{"formula": "RbGeBr3", "sg": "R3m", "xc": "r2SCAN+rVV10", "ρ [g/cc]": 3.93, "energy relative to competing phases [meV per atom]": 20, "crystal binding energy relative to isolated atoms [eV atom⁻¹]": 3.04}
{"formula": "Hf2Pb2B", "sg": "P-3m1", "xc": "r²SCAN", "atomic volume [Å3/atom]": 21.8}
{"formula": "Ir(111)-supported Pt3Sn with an interlayer of Re (150 °C)", "xc": "Our DFT code (PBE)", "lowest swap energy with the first subsurface layer [eV]": 1.38, "metal–CO stretching frequency for on-top CO [cm⁻¹]": 437, "ν(C–O) of atop CO [cm⁻¹]": 2049}
{"formula": "Ni3SnTe2", "sg": "P6_3/mmc", "xc": "r²SCAN", "atomic volume [Å3/atom]": 17.8}
{"formula": "ordered Ta2Se0.5S0.5", "sg": "P4mm", "xc": "rev-vdW-DF2", "atomic volume [Å3/atom]": 17.9}
{"formula": "Ga-doped Ge with a doping level of 10^20.41 cm⁻³ and a growth temperature of 900 °C", "xc": "Our DFT code (r2SCAN)", "remark": "an upper limit", "log10 of the compensating charge concentration in cm⁻³": 12}
{"formula": "Rh2O3(II)-type In2O3", "case": "N_{O} center", "xc": "the study of a defect (r2SCAN, against HSE06's band edges)", "defect formation energy (DFE) with E_F at the center of the band gap, under defect-favoring growth conditions [eV]": 2.74}
{"formula": "HfO2: the (−111) surface of monoclinic HfO2 with 1 Cl, 1 O and 3 H added, structure 36a456", "xc": "Our DFT code (PBEsol)", "total energy change from the initial state [eV]": -5.11}
{"formula": "CrO3", "sg": "Ama2", "lab value": "density 2.8 g/cm³", "xc": "r2SCAN+U", "ρ [g/cc]": 2.82, "energy relative to competing phases [meV per atom]": 70}
{"formula": "NaLaSe2", "sg": "R-3m", "xc": "r2SCAN+rVV10", "formation enthalpy [eV atom⁻¹]": -2.02}
{"formula": "KH3F4", "sg": "R3", "lab value": "KH3F4 (R-3c): volume 11.86 Å³/atom (diffraction)", "xc": "r²SCAN", "atomic volume [Å3/atom]": 13.5}
{"formula": "Eu3O4Cl", "sg": "I-4m2", "xc": "r²SCAN", "atomic volume [Å3/atom]": 18.6}
{"formula": "PbSbF9", "sg": "R-3", "xc": "HSE", "calculated E_g^dir [eV]": 3.60}
{"formula": "Ca2Ir", "sg": "Fm-3m", "case": "(110) surface plane", "xc": "GGA-PBE", "specific surface energy [J/m²]": 0.74}
{"formula": "LiMgPdSn", "sg": "F-43m", "case": "(331) surface plane", "xc": "r2SCAN+rVV10", "specific surface energy [J/m²]": 1.10}
{"formula": "Gd3Pt4", "sg": "R-3", "xc": "r²SCAN", "ρ [g/cc]": 14.15, "energy relative to competing phases [meV per atom]": 6, "crystal binding energy relative to isolated atoms [eV atom⁻¹]": 6.20, "density of states at the Fermi level [per eV per atom]": 0.36}
{"formula": "K2Be3Te4", "sg": "C222", "xc": "r2SCAN+rVV10", "net spin moment [μB/atom]": 0.00}
{"formula": "TaNbW2S8", "sg": "Pmm2", "case": "neutral Va_{S} center, S-rich", "xc": "r2SCAN+rVV10", "defect formation enthalpy ΔH_f [eV]": 3.06}
{"formula": "CdP2O6", "sg": "C2/c", "lab value": "volume 13.41 Å³/atom (296 K, diffraction)", "xc": "r²SCAN", "atomic volume [Å3/atom]": 13.6}
{"formula": "silicon doped with 1.5×10¹³ cm⁻³ of gallium at a strain of +0.42%", "xc": "VASP (r2SCAN)", "remark": "the next with an even envelope", "ΔE to the next level [meV]": 31.0}
{"formula": "PrNi2Bi2", "sg": "P4/nmm", "xc": "r²SCAN", "elongation of the Wulff shape": 1.14, "flatness of the crystal's equilibrium form": 1, "fraction of the Wulff shape covered by the predominant {hkl} family [%]": 42, "weighted surface energy γ̄ (Wulff shape) [J/m²]": 0.71, "E_f of a 5 nm nanoparticle [eV atom⁻¹]": -0.249, "Wulff crystal sphericity": 0.96}
{"formula": "SrNiSn2", "sg": "Cmcm", "case": "(001) surface, no spin", "xc": "GGA-PBE", "electron work function [eV]": 3.74}
{"formula": "GaAs, doped with 10^19.8 cm⁻³ Be, grown at 800 °C with anion share 0.55", "xc": "HSE (33% exact exchange) defect energies in mass action", "log₁₀ of the hole density in cm⁻³": 19.80, "common logarithm of the solubility per cubic centimeter": 20.05, "supersaturation expressed as a chemical potential difference [eV]": -0.113}
{"formula": "LiSnBr3", "sg": "R3c", "xc": "r2SCAN+rVV10", "hole self-trapping energy [eV]": 0.57, "self-trapped hole (STH) level above E_v [eV]": 1.47}
{"formula": "Ag2HgOBr2", "sg": "Cmc2_1", "xc": "HSE", "calculated band gap [eV]": 1.66}
{"formula": "TlLaTe2", "sg": "R-3m", "xc": "HSE", "calculated band gap [eV]": 1.35}
{"formula": "Ce2CoGe", "sg": "Amm2", "xc": "r²SCAN", "net spin moment [μB/atom]": 0.00}
{"formula": "AgCdCr2O8", "sg": "C2/m", "xc": "r2SCAN+U", "net spin moment [μB/atom]": 0.00}
{"formula": "Cs8S11", "sg": "Pm", "xc": "r2SCAN+rVV10", "net spin moment [μB/atom]": 0.00}
{"formula": "CdGa2Se2S2", "sg": "C2", "case": "(10-1) surface plane", "xc": "r2SCAN+rVV10", "semilocal ionisation potential IP = E_vac − E_V [eV]": 6.98, "electron affinity at the semilocal level [eV]": 4.65}
{"formula": "GaAs with a GaP content of 20% and mercury doping of 10^16.7 cm⁻³, for a growth temperature of 1000 °C and an anion share of 0.4", "xc": "VASP (PBEsol with hybrid band edges)", "log₁₀ of the hole density in cm⁻³": 16.65, "supersaturation expressed as a chemical potential difference [eV]": -0.534}
{"formula": "CuZrGeTe3", "sg": "R3m", "xc": "r2SCAN+rVV10", "remark": "the magnetic order is undecided", "net spin moment [μB/atom]": 0.00}